First-principles data

With DFT (PBEsol), we obtain for VMnAs (space group P4/nmm) (+1.5% isotropic strain within the (100) plane) a lattice constant c of 6.453 Å. Experimentally, unstrained VMnAs (P4/nmm) has a = 3.722, c = 6.483 Å (diffraction). Calculations on PX-phase PTO (+2% uniaxial deformation along [110]) with DFT (PBE) yield a lattice constant c of 3.782 Å, a density of 6.501 g/cm³, a mean distance to the nearest neighbour of 1.932 Å, a shortest distance from Pb to its first shell of neighbours of 2.259 Å, a longest distance from Pb to its first shell of neighbours of 2.635 Å and a mean transverse strain of -0.293 %. In experiments on unstrained PbTiO3 (P4mm), the density is 7.96 g/cm³. In experiments on unstrained PbTiO3 (I4/m), a = 12.385, c = 3.82 Å (293 K, diffraction). Calculations on W₃MoO₁₂ (space group P4) (-2% isotropic strain within the (100) plane) with DFT (PBEsol) yield a lattice constant c of 7.764 Å, a density of 6.678 g/cm³, a mean distance to the nearest neighbour of 1.818 Å, a shortest distance from Mo to its first shell of neighbours of 1.732 Å, a longest distance from Mo to its first shell of neighbours of 1.896 Å and a strain normal to the (100) plane of 0.534 %. Calculations on RhCo (space group P6̄m2) (+1.2% isotropic strain within the (101̄0) plane) with DFT (PBEsol) yield a lattice constant c of 4.187 Å, a density of 10.76 g/cm³, a mean distance to the nearest neighbour of 2.582 Å, a shortest distance from Rh to its first shell of neighbours of 2.582 Å, a longest distance from Rh to its first shell of neighbours of 2.651 Å and a strain normal to the (10-10) plane of -0.818 %. With DFT (PBEsol), we obtain for NaLiNb₂O₆ (space group R3) (+1% isotropic strain within the (112̄0) plane) a lattice constant c of 13.95 Å, a density of 4.489 g/cm³, a mean distance to the nearest neighbour of 1.954 Å, a shortest distance from Nb to its first shell of neighbours of 1.876 Å, a longest distance from Nb to its first shell of neighbours of 2.150 Å and a strain normal to the (11-20) plane of -0.584 %. With DFT (PBEsol), we obtain for silica (space group Ima2) a lattice constant c of 5.140 Å, a density of 1.827 g/cm³, a mean distance to the nearest neighbour of 1.616 Å, a shortest distance from Si to its first shell of neighbours of 1.609 Å and a longest distance from Si to its first shell of neighbours of 1.624 Å. In experiments on SiO2 (amorphous, fused quartz), the density is 2200 kg/m³ (298 K). With DFT (r2SCAN), we obtain for tantalum phosphide (space group I4₁md) (-1.6% uniaxial deformation along [100]) a lattice constant c of 11.47 Å, a density of 11.23 g/cm³, a mean distance to the nearest neighbour of 2.522 Å, a shortest distance from Ta to its first shell of neighbours of 2.518 Å, a longest distance from Ta to its first shell of neighbours of 2.529 Å and a mean transverse strain of 0.510 %. As measured, unstrained TaP (non-centrosymmetric tetragonal, I41md) has c = 11.33 Å (single crystal, 300 K, single-crystal X-ray diffraction). As measured, unstrained TaP (tetragonal, I41md) has a density of 11.15 g/cm³ (theoretical density). Calculations on BaMg2P2 (space group P-3m1) (-1.2% biaxial strain in the (10-10) plane) with DFT (PBE) yield a lattice constant c of 7.528 Å, a density of 3.297 g/cm³, a mean distance to the nearest neighbour of 2.746 Å, a shortest distance from P to its first shell of neighbours of 2.616 Å, a longest distance from P to its first shell of neighbours of 2.651 Å and a strain normal to the (10-10) plane of 0.699 %. In experiments on unstrained BaMg2P2 (P-3m1), c = 7.58 Å (powder, Guinier X-ray diffraction). With DFT (PBEsol), we obtain for Pb₂HfRuO₆ (space group I4/m) (-2.4% isotropic strain within the (110) plane) a lattice constant c of 7.878 Å, a density of 10.54 g/cm³, a mean distance to the nearest neighbour of 2.083 Å, a shortest distance from Hf to its first shell of neighbours of 2.008 Å, a longest distance from Hf to its first shell of neighbours of 2.093 Å and a strain normal to the (110) plane of 1.625 %. Calculations on MoPtS₄ (space group P6̄m2) (-0.8% uniaxial deformation along [112̄0]) with PBE+D3(BJ) yield a lattice constant c of 11.77 Å, a density of 6.510 g/cm³, a mean distance to the nearest neighbour of 2.414 Å, a shortest distance from S to its first shell of neighbours of 2.409 Å, a longest distance from S to its first shell of neighbours of 2.427 Å and a mean transverse strain of 0.257 %. Calculations on Ti₄ZnGeC₂ (space group P6̄m2) (-1% isotropic strain within the (101̄0) plane) with DFT (PBE) yield a lattice constant c of 13.22 Å, a density of 5.450 g/cm³, a mean distance to the nearest neighbour of 2.275 Å, a shortest distance from C to its first shell of neighbours of 2.098 Å, a longest distance from C to its first shell of neighbours of 2.125 Å and a strain normal to the (10-10) plane of 0.527 %. Calculations on Ba₃ZrTi₂O₉ (space group P4/mmm) (-1.5% isotropic strain within the (100) plane) with DFT (PBEsol) yield a lattice constant c of 11.89 Å, a density of 6.336 g/cm³, a mean distance to the nearest neighbour of 2.135 Å, a shortest distance from Ba to its first shell of neighbours of 2.768 Å, a longest distance from Ba to its first shell of neighbours of 2.928 Å and a strain normal to the (100) plane of 0.964 %. Calculations on Ge2SiC (space group P-4m2) (-1% biaxial strain in the (100) plane) with DFT (r2SCAN) yield a lattice constant c of 5.096 Å, a density of 4.764 g/cm³, a mean distance to the nearest neighbour of 2.135 Å, a shortest distance from Ge to its first shell of neighbours of 2.073 Å, a longest distance from Ge to its first shell of neighbours of 2.312 Å and a strain normal to the (100) plane of 0.504 %. Calculations on InGa₂Al₃N₆ (space group P3m1) (-2.4% isotropic strain within the (101̄0) plane) with DFT (PBE) yield a lattice constant c of 15.44 Å, a density of 5.052 g/cm³, a mean distance to the nearest neighbour of 1.912 Å, a shortest distance from Ga to its first shell of neighbours of 1.947 Å, a longest distance from Ga to its first shell of neighbours of 1.965 Å and a strain normal to the (10-10) plane of 1.618 %. With DFT (PBEsol), we obtain for ZrSnO₄ (space group I4̄m2) (remark: doubtful) a lattice constant c of 10.79 Å and a mean distance from the Sn site to its 6 nearest neighbours of 2.072 Å. With DFT (PBE), we obtain for ScGaBi₂O₆ (space group R3) (-0.8% uniaxial deformation along [112̄0]) a lattice constant c of 14.34 Å, a density of 7.825 g/cm³, a mean distance to the nearest neighbour of 2.070 Å, a shortest distance from Sc to its first shell of neighbours of 2.050 Å, a longest distance from Sc to its first shell of neighbours of 2.233 Å and a mean transverse strain of 0.302 %. Calculations on Cs₄MgAs₂Cl₁₂ (space group R3̄m) (+0.5% isotropic strain within the (101̄0) plane) with DFT (PBEsol) yield a lattice constant c of 35.70 Å, a density of 3.413 g/cm³, a mean distance to the nearest neighbour of 2.650 Å, a shortest distance from As to its first shell of neighbours of 2.323 Å, a longest distance from As to its first shell of neighbours of 2.324 Å and a strain normal to the (10-10) plane of -0.302 %. Calculations on delta′-dititanium nitride (+2% isotropic strain within the (100) plane) with DFT (PBEsol) yield a lattice constant c of 8.950 Å, a density of 4.776 g/cm³, a mean distance to the nearest neighbour of 2.046 Å, a shortest distance from Ti to its first shell of neighbours of 2.043 Å, a longest distance from Ti to its first shell of neighbours of 2.104 Å and a strain normal to the (100) plane of -0.929 %. Experiment gives unstrained Ti2N (P42/mnm) a density of 4.913 g/cm³ (X-ray density). Experiment gives unstrained Ti2N (δ', I41/amd) a = 4.144, c = 8.787 Å. With PBE+D3(BJ), we obtain for BiSb₃Te₆ (space group R3m) (+4.5% isotropic strain within the (010) plane) a lattice constant c of 62.54 Å, a density of 6.534 g/cm³, a mean distance to the nearest neighbour of 3.053 Å, a shortest distance from Bi to its first shell of neighbours of 3.062 Å and a longest distance from Bi to its first shell of neighbours of 3.286 Å. Calculations on Sr₂Br₃I (space group P6̄m2) (+0.75% isotropic strain within the (101̄0) plane) with DFT (LDA) yield a lattice constant c of 12.00 Å, a density of 3.278 g/cm³, a mean distance to the nearest neighbour of 2.950 Å, a shortest distance from Br to its first shell of neighbours of 2.885 Å, a longest distance from Br to its first shell of neighbours of 2.969 Å and a strain normal to the (10-10) plane of -0.739 %. With DFT (PBE), we obtain for Ge₅Si₉ (space group R3m) (+3% isotropic strain within the (101̄0) plane) a lattice constant c of 69.44 Å, a density of 3.241 g/cm³, a mean distance to the nearest neighbour of 2.417 Å, a shortest distance from Si to its first shell of neighbours of 2.401 Å, a longest distance from Si to its first shell of neighbours of 2.490 Å and a strain normal to the (10-10) plane of -1.286 %. Calculations on wurtzite gallium phosphide (+1.6% isotropic strain within the (101̄0) plane) with DFT (PBE) yield a lattice constant c of 6.496 Å, a density of 3.917 g/cm³, a mean distance to the nearest neighbour of 2.386 Å, a shortest distance from Ga to its first shell of neighbours of 2.386 Å, a longest distance from Ga to its first shell of neighbours of 2.422 Å and a strain normal to the (10-10) plane of -0.774 %. Measurements on GaP (P63mc) find a = 3.842, c = 6.335 Å (nanostructure, synchrotron X-ray diffraction). Measurements on unstrained GaP (zincblende, F-43m) find a density of 4.129 g/cm³. Calculations on CeRu₂Si₂ (space group I4/mmm) (-3% uniaxial deformation along [100]) with DFT (PBEsol) yield a lattice constant c of 9.661 Å, a density of 8.059 g/cm³, a mean distance to the nearest neighbour of 2.502 Å, a shortest distance from Si to its first shell of neighbours of 2.352 Å, a longest distance from Si to its first shell of neighbours of 2.515 Å and a mean transverse strain of 1.089 %. In the lab, unstrained CeRu2Si2 (I4/mmm) shows a = 4.19, c = 9.78 Å. With DFT (r2SCAN), we obtain for LuCuSn (space group P63mc) (+1.6% biaxial strain in the (10-10) plane) a lattice constant c of 7.239 Å, a density of 9.443 g/cm³, a mean distance to the nearest neighbour of 2.720 Å, a shortest distance from Sn to its first shell of neighbours of 2.664 Å, a longest distance from Sn to its first shell of neighbours of 3.256 Å and a strain normal to the (10-10) plane of -1.016 %. Experiment gives unstrained LuCuSn (P63mc) a = 4.464, c = 7.09 Å (powder and single-crystal XRD).